Simulation summary

1. 4H-ZnS, P = 2.5 GPa: PBEsol volume per atom 19 Å³/atom; vs measured: ZnS (4-layer polytype, P63mc) at ambient pressure: volume = 19.81 Å³/atom (diffraction)